Computed values

When CuAs2O6 (space group C2/m) is calculated with r2SCAN+U, the net spin moment is 0.0 μ_B/atom.
When Sr2YBiSe5 (strontium yttrium bismuth selenide) (space group #12) is calculated with r2SCAN, the calculated smallest direct gap is 2.43 eV.
We ran HSE06+D3 on Ti8OsCu2Te (space group P-1) and found that its ρ is 7.59 g/cc.
We ran HSE06 with spin-orbit coupling on Sr2AuCdSnBi (space group #156) and found that its HSE06+SOC band gap is 0.00 eV and its E_inv (HSE06, negative for inverted bands) is -0.13 eV.
When a (221)-oriented surface of Fe2Rh2H (iron rhodium hydride) (space group #64) is calculated with r2SCAN, the surface energy is 1.5 J/m2.
When ZnInTe (space group P3m1) is calculated with r2SCAN+rVV10, the formation energy is -0.3 eV atom⁻¹.
When Y2Cu2MgS5 (yttrium copper magnesium sulfide) (space group #15) is calculated with r2SCAN+rVV10, the cell volume per atom is 19 Å^3/atom.
When MAX-phase chromium germanium carbide is calculated with PBEsol, the cell volume per atom is 11 Å^3/atom.
When NbW3O8 (space group Imm2) is calculated with r2SCAN+U, the formation energy is -2.2 eV atom⁻¹.
When a (10-1)-oriented surface of Mo2O3 (dimolybdenum trioxide) (space group #11) is calculated with r2SCAN, the work function Φ is 4.1 eV.
When K2Ca2NClF2 (space group #166) is calculated with TASK, the calculated min. direct gap minus E_g (TASK mGGA) is 0.00 eV.
When CoNi2Zn2P2S2 (space group #38) is calculated with r2SCAN+rVV10 (remark: the magnetic order is undecided), the max. atomic moment is 0.32 μB, the magnetization is 0.02 T, the magnitude of the spin polarization at the Fermi level is 10 % and the min(E_non-FM) − E_FM is 0.0 meV per magnetic atom.
We ran r2SCAN+rVV10 on ZrRuP2 (space group Immm) and found that its ρ is 6.77 g/cc, its energy above the convex hull of competing phases is 184 meV per atom, its cohesive energy of the solid is 5.88 eV atom⁻¹ and its total density of states (TDOS) at E_F is 0.28 per eV per atom.
We ran r2SCAN on intermetallic W3Sn2 (space group #164) and found that its formation energy is 0.1 eV atom⁻¹.
We ran r2SCAN on Os5Ir2B7 (space group P-6m2) and found that its formation energy is -0.2 eV atom⁻¹.
When CdI2-type germanium disulphide (no spin) is calculated with r2SCAN+rVV10, the cell volume per atom is 20 Å^3/atom. Experimentally, GeS2 (I-42d) has a volume of 22.88 Å³/atom (diffraction).
When K2CoN (potassium cobalt nitride) (space group #140) is calculated with r2SCAN, the net spin moment is 0.0 μ_B/atom.
We ran r2SCAN on Re5B7 (rhenium boride) (space group #187) (no spin) and found that its formation energy is -0.4 eV atom⁻¹.
We ran r2SCAN on Sr2WO4S (space group #13) and found that its formation energy is -2.7 eV atom⁻¹.
When the (10-3) surface of ZrSe2S (space group P21/m) is calculated with r2SCAN+rVV10, the surface energy is 0.3 J/m2.
When HfBe2B10 (space group Cmce) is calculated with r2SCAN, the net spin moment is 0.0 μ_B/atom.
We ran r2SCAN on ordered Mg0.25Zn0.75S (space group #26) and found that its ρ is 3.42 g/cc, its energy above the convex hull of competing phases is 178 meV per atom and its cohesive energy of the solid is 3.22 eV atom⁻¹.
When MnSc2HfSe6 (manganese scandium hafnium selenide) (space group #141) is calculated with r2SCAN+rVV10, the cell volume per atom is 25 Å^3/atom.
When Nb2Mn (space group Cmmm) is calculated with r2SCAN (remark: the magnetic order is undecided), the net spin moment is 0.1 μ_B/atom.
When Y3GeTaCl5 (space group #1) is calculated with r2SCAN+rVV10, the formation energy is -1.9 eV atom⁻¹.
We ran r2SCAN on InSi3N5 (space group #4) and found that its ρ is 4.30 g/cc, its energy above the convex hull of competing phases is 149 meV per atom and its cohesive energy of the solid is 5.35 eV atom⁻¹.
When Mn3WO6 (manganese tungsten oxide) (space group #148) is calculated with r2SCAN+U, the energy lowering from the most stable collinear to a spiral spin structure is 0.8 meV per magnetic atom, the turn angle per unit length of the magnetic spiral is 163 ° per nm, the spin-spiral wavelength λ is 22 angstrom and the angle away from parallel or antiparallel alignment for the spiral's nearest rotating spins is 80 °.
We ran r2SCAN on Au3Ga5Al (space group P3m1) and found that its ρ is 9.53 g/cc, its energy above the convex hull of competing phases is 8 meV per atom, its cohesive energy of the solid is 3.36 eV atom⁻¹ and its total density of states (TDOS) at E_F is 0.29 per eV per atom.
We ran r2SCAN on CuRuO3 (copper ruthenium oxide) (space group #44) and found that its max. atomic moment is 1.01 μB, its magnetization is 0.35 T and its magnitude of the spin polarization at the Fermi level is 100 %.
When CrIr2MoO10 (chromium iridium molybdenum oxide) (space group #1) is calculated with r2SCAN, the G is 91 GPa and the elastic modulus (E) is 228 GPa.
We ran r2SCAN on GeIr2O6 (space group #62) (no spin) and found that its formation energy is -1.1 eV atom⁻¹.
When the (001) surface of Ni3Ga2As (space group Pnma) (no spin) is calculated with PBEsol, the surface energy is 1.5 J/m2.